Computed values

r2SCAN run on HfSiS (P4/nmm) finished: average phonon frequency = 246 1/cm, equivalent Debye temperature for the first phonon frequency moment = 471 K, largest gap in the vibrational density of states (VDOS) = 41 1/cm, phonon zero-point energy EZP = 45.7 meV atom⁻¹, specific heat at constant volume at 298 K = 0.276 J g⁻¹ K⁻¹
r2SCAN run on Na2AgP2O7 (C2/c) finished: mean phonon frequency ⟨ω⟩ for Na atoms = 193 1/cm, mean phonon frequency ⟨ω⟩ for Ag atoms = 140 1/cm, mean phonon frequency ⟨ω⟩ for P atoms = 622 1/cm, mean phonon frequency ⟨ω⟩ for O atoms = 503 1/cm
r²SCAN+rVV10 run on spinel MgSc₂Te₄ finished: mean phonon frequency ⟨ω⟩ for Mg atoms = 225 1/cm, mean phonon frequency ⟨ω⟩ for Sc atoms = 182 1/cm, mean phonon frequency ⟨ω⟩ for Te atoms = 98 1/cm
r2SCAN run on SrAgP (P63/mmc) finished: mean phonon frequency ⟨ω⟩ for Sr atoms = 110 1/cm, mean phonon frequency ⟨ω⟩ for Ag atoms = 98 1/cm, mean phonon frequency ⟨ω⟩ for P atoms = 220 1/cm
r2SCAN run on Mg3Mo2Al18 (Fd-3m) finished: mean phonon frequency ⟨ω⟩ for Mg atoms = 177 1/cm, mean phonon frequency ⟨ω⟩ for Mo atoms = 201 1/cm, mean phonon frequency ⟨ω⟩ for Al atoms = 245 1/cm
r²SCAN+U run on Ni₃VO₄(AsO₄) (No. 12) finished: mean phonon frequency ⟨ω⟩ for Ni atoms = 223 1/cm, mean phonon frequency ⟨ω⟩ for V atoms = 411 1/cm, mean phonon frequency ⟨ω⟩ for As atoms = 328 1/cm, mean phonon frequency ⟨ω⟩ for O atoms = 469 1/cm
r2SCAN run on MgIn2S4 (Fd-3m) finished: mean phonon frequency ⟨ω⟩ for Mg atoms = 245 1/cm, mean phonon frequency ⟨ω⟩ for In atoms = 118 1/cm, mean phonon frequency ⟨ω⟩ for S atoms = 241 1/cm
r²SCAN+rVV10 run on RbSb₂F₇ (No. 14) finished: mean phonon frequency ⟨ω⟩ for Rb atoms = 85 1/cm, mean phonon frequency ⟨ω⟩ for Sb atoms = 157 1/cm, mean phonon frequency ⟨ω⟩ for F atoms = 266 1/cm
r2SCAN run on SrSi2 (P4332) finished: average phonon frequency = 210 1/cm, equivalent Debye temperature for the first phonon frequency moment = 403 K, largest gap in the vibrational density of states (VDOS) = 0 1/cm, phonon zero-point energy EZP = 39.1 meV atom⁻¹, specific heat at constant volume at 298 K = 0.469 J g⁻¹ K⁻¹; vs experiment: Debye temperature 380 K (polycrystal, from elastic constants, quoted from Hashimoto et al.)
r²SCAN+rVV10 run on hexagonal antiperovskite Ba₃BiN finished: mean phonon frequency ⟨ω⟩ for Ba atoms = 81 1/cm, mean phonon frequency ⟨ω⟩ for Bi atoms = 55 1/cm, mean phonon frequency ⟨ω⟩ for N atoms = 301 1/cm
r2SCAN run on Sr₂PtInO₆ (No. 14) finished: mean phonon frequency ⟨ω⟩ for Sr atoms = 131 1/cm, mean phonon frequency ⟨ω⟩ for Pt atoms = 198 1/cm, mean phonon frequency ⟨ω⟩ for In atoms = 175 1/cm, mean phonon frequency ⟨ω⟩ for O atoms = 381 1/cm
r2SCAN run on HfO₂ (No. 31) finished: mean phonon frequency ⟨ω⟩ for Hf atoms = 164 1/cm, mean phonon frequency ⟨ω⟩ for O atoms = 468 1/cm
r2SCAN run on wadeite-type K₂Si₄O₉ finished: mean phonon frequency ⟨ω⟩ for K atoms = 126 1/cm, mean phonon frequency ⟨ω⟩ for Si atoms = 576 1/cm, mean phonon frequency ⟨ω⟩ for O atoms = 534 1/cm
r2SCAN run on KNaSmTaO₅ (No. 129) finished: mean phonon frequency ⟨ω⟩ for K atoms = 108 1/cm, mean phonon frequency ⟨ω⟩ for Na atoms = 239 1/cm, mean phonon frequency ⟨ω⟩ for Sm atoms = 131 1/cm, mean phonon frequency ⟨ω⟩ for Ta atoms = 192 1/cm, mean phonon frequency ⟨ω⟩ for O atoms = 422 1/cm
r²SCAN+U run on CuMg₂Co₃O₈ (No. 160) finished: mean phonon frequency ⟨ω⟩ for Cu atoms = 194 1/cm, mean phonon frequency ⟨ω⟩ for Mg atoms = 363 1/cm, mean phonon frequency ⟨ω⟩ for Co atoms = 345 1/cm, mean phonon frequency ⟨ω⟩ for O atoms = 497 1/cm
r²SCAN+rVV10 run on LiAlP₂S₆ (No. 15) finished: mean phonon frequency ⟨ω⟩ for Li atoms = 254 1/cm, mean phonon frequency ⟨ω⟩ for Al atoms = 270 1/cm, mean phonon frequency ⟨ω⟩ for P atoms = 418 1/cm, mean phonon frequency ⟨ω⟩ for S atoms = 254 1/cm
r2SCAN run on La3SbO4Cl4 (Pmm2) finished: mean phonon frequency ⟨ω⟩ for La atoms = 132 1/cm, mean phonon frequency ⟨ω⟩ for Sb atoms = 147 1/cm, mean phonon frequency ⟨ω⟩ for O atoms = 376 1/cm, mean phonon frequency ⟨ω⟩ for Cl atoms = 160 1/cm
r2SCAN run on orthorhombic ZnSb (Pbca) finished: mean phonon frequency ⟨ω⟩ for Zn atoms = 122 1/cm, mean phonon frequency ⟨ω⟩ for Sb atoms = 119 1/cm
r2SCAN run on Sr₂YTaO₆ (No. 14) finished: mean phonon frequency ⟨ω⟩ for Sr atoms = 130 1/cm, mean phonon frequency ⟨ω⟩ for Y atoms = 207 1/cm, mean phonon frequency ⟨ω⟩ for Ta atoms = 179 1/cm, mean phonon frequency ⟨ω⟩ for O atoms = 393 1/cm
r²SCAN+rVV10 run on Ba3YScS6 (R-3c) finished: mean phonon frequency ⟨ω⟩ for Ba atoms = 89 1/cm, mean phonon frequency ⟨ω⟩ for Y atoms = 152 1/cm, mean phonon frequency ⟨ω⟩ for Sc atoms = 224 1/cm, mean phonon frequency ⟨ω⟩ for S atoms = 213 1/cm
r2SCAN run on CuCoGeS₄ (No. 74) finished: mean phonon frequency ⟨ω⟩ for Cu atoms = 138 1/cm, mean phonon frequency ⟨ω⟩ for Co atoms = 257 1/cm, mean phonon frequency ⟨ω⟩ for Ge atoms = 186 1/cm, mean phonon frequency ⟨ω⟩ for S atoms = 298 1/cm
r²SCAN+rVV10 run on ZnBeTe₂ (No. 8) finished: mean phonon frequency ⟨ω⟩ for Zn atoms = 150 1/cm, mean phonon frequency ⟨ω⟩ for Be atoms = 410 1/cm, mean phonon frequency ⟨ω⟩ for Te atoms = 118 1/cm
r2SCAN run on TiSi (No. 63) finished: mean phonon frequency ⟨ω⟩ for Ti atoms = 248 1/cm, mean phonon frequency ⟨ω⟩ for Si atoms = 344 1/cm
r2SCAN run on Cu₂WO₄ (No. 2) finished: mean phonon frequency ⟨ω⟩ for Cu atoms = 151 1/cm, mean phonon frequency ⟨ω⟩ for W atoms = 185 1/cm, mean phonon frequency ⟨ω⟩ for O atoms = 469 1/cm
r2SCAN run on Al2MoO6 (P42/mnm) finished: mean phonon frequency ⟨ω⟩ for Al atoms = 389 1/cm, mean phonon frequency ⟨ω⟩ for Mo atoms = 266 1/cm, mean phonon frequency ⟨ω⟩ for O atoms = 495 1/cm
r2SCAN run on CaPtSb (Pnma) finished: mean phonon frequency ⟨ω⟩ for Ca atoms = 171 1/cm, mean phonon frequency ⟨ω⟩ for Pt atoms = 83 1/cm, mean phonon frequency ⟨ω⟩ for Sb atoms = 133 1/cm
r2SCAN run on K₂MgF₄ (No. 139) finished: mean phonon frequency ⟨ω⟩ for K atoms = 140 1/cm, mean phonon frequency ⟨ω⟩ for Mg atoms = 362 1/cm, mean phonon frequency ⟨ω⟩ for F atoms = 256 1/cm
r²SCAN+rVV10 run on C₈H₂₄As₆BiN₂RbS₁₂ (No. 148) finished: mean phonon frequency ⟨ω⟩ for S atoms = 217 1/cm
r2SCAN run on MgTa2O6 (P42/mnm) finished: mean phonon frequency ⟨ω⟩ for Mg atoms = 309 1/cm, mean phonon frequency ⟨ω⟩ for Ta atoms = 167 1/cm, mean phonon frequency ⟨ω⟩ for O atoms = 463 1/cm
r2SCAN run on Ba₃Tm₄O₉ (No. 155) finished: mean phonon frequency ⟨ω⟩ for Ba atoms = 92 1/cm, mean phonon frequency ⟨ω⟩ for Tm atoms = 150 1/cm, mean phonon frequency ⟨ω⟩ for O atoms = 356 1/cm
r²SCAN+U run on Ba₃YFe₂O₉ (No. 156) finished: mean phonon frequency ⟨ω⟩ for Ba atoms = 95 1/cm, mean phonon frequency ⟨ω⟩ for Y atoms = 209 1/cm, mean phonon frequency ⟨ω⟩ for Fe atoms = 320 1/cm, mean phonon frequency ⟨ω⟩ for O atoms = 370 1/cm
r²SCAN+U run on SrVMoO₆ (No. 1) finished: mean phonon frequency ⟨ω⟩ for Sr atoms = 119 1/cm, mean phonon frequency ⟨ω⟩ for V atoms = 314 1/cm, mean phonon frequency ⟨ω⟩ for Mo atoms = 253 1/cm, mean phonon frequency ⟨ω⟩ for O atoms = 437 1/cm